r2SCAN run on Hf₂CN (Pmmn, No. 59) finished: density of states within about 0.2 eV of the Fermi energy = 0.182 states/eV per atom
r2SCAN run on Y₃Ru₂In (P4/mmm, No. 123) finished: density of states within about 0.2 eV of the Fermi energy = 0.470 states/eV per atom, Drude plasma energy ħω_p averaged over directions = 5.172 eV, in-plane Drude plasma frequency = 5.239 eV, intraband plasma energy for polarisation parallel to the c axis = 5.035 eV, ρ_0λ averaged over transport directions = 12.52 10⁻¹⁶ Ω m², in-plane ρλ product = 12.20 10⁻¹⁶ Ω m²
HSE06 run on Sc4As3S (Cmmm) finished: density of states within about 0.2 eV of the Fermi energy = 0.206 states/eV per atom
PBEsol run on IrPtCu (P4/nmm, No. 129) finished: density of states within about 0.2 eV of the Fermi energy = 0.634 states/eV per atom, modulus of rigidity (Hill average) = 127.9 GPa, Hill Young's modulus E_H = 330.1 GPa, elastic constant C11 = 491.6 GPa, elastic constant C12 = 144.4 GPa, elastic constant C13 = 201.9 GPa
LAK run on GeSbTe₃ (P2₁/m, No. 11) (remark: doubtful) finished: density of states within about 0.2 eV of the Fermi energy = 0.519 states/eV per atom
r2SCAN run on NiSi2 (Fm-3m) finished: density of states within about 0.2 eV of the Fermi energy = 0.274 states/eV per atom, mean magnitude of the group velocity on the Fermi surface = 6.650 10⁵ m/s, Drude plasma energy ħω_p averaged over directions = 5.368 eV, ρ_0λ averaged over transport directions = 13.76 10⁻¹⁶ Ω m² [experimental value: plasma energy = 4.6 eV (Drude fit to optical constants)]
WC run on tungsten hemiboride (I4/mcm, No. 140), +0.75% equibiaxial strain in (110) finished: density of states within about 0.2 eV of the Fermi energy = 0.579 states/eV per atom
HSE06 run on CaAu₂GaAl (I4̄m2, No. 119) finished: density of states within about 0.2 eV of the Fermi energy = 0.406 states/eV per atom